Calculated properties

PET-OMAD-S+D3(BJ) (machine-learned potential) predicts that In3GaSe4 [P3m1] (+2% biaxial strain in the (0001) plane) has a volume of 27.0 Å^3/atom.

LDA predicts that N7Nb2Ti5 [C2/m] (C2/m order with 38% unlike pairs) has an E_form of -2.20 eV per atom.

r²SCAN gives AsGaIn2P2 [Imm2] an E_form of -0.39 eV per atom.

r²SCAN gives tetragonal AgNbO3 a computed minimum direct energy gap of 1.113 eV. Experimentally, AgNbO3 (Pbcm) has a band gap of 2.8 eV (polycrystal, UV-vis absorption).

PBEsol predicts that NaCl-type LaSe has an E_form of -2.03 eV per atom. Measurements on LaSe (Fm-3m) find a formation enthalpy of -405 kJ/mol (cubic, 298 K).

PBEsol predicts that hexagonal ReB2 [P63/mmc] (+1% uniaxial strain along [1-100]) has a lattice constant a of 2.915 Å, a length of lattice vector c of 7.457 Å, a density of 12.65 g cm⁻³, an average distance from each atom to its closest neighbor of 1.957 Å, a minimum first-shell coordination distance d_min of Re of 2.224 Å and a longest center-to-vertex distance in the Re coordination polyhedron of 2.258 Å. In the lab, unstrained ReB2 (P63/mmc) shows a density of 12.7 g/cm³. In the lab, unstrained ReB2 (hexagonal, P63/mmc) shows a = 2.9, c = 7.478 Å (powder).

PBE gives GeMgO2 [Pm] an E_form of -1.79 eV per atom.

PET-OMat-S (machine-learned potential) gives thortveitite-type As2Mg2O7 [C2/m] (+1.5% biaxial strain in the (010) plane) a strain-induced change in total energy of 2.896 meV/atom and a ⟨σ∥⟩ (tension positive) of 2.476 GPa.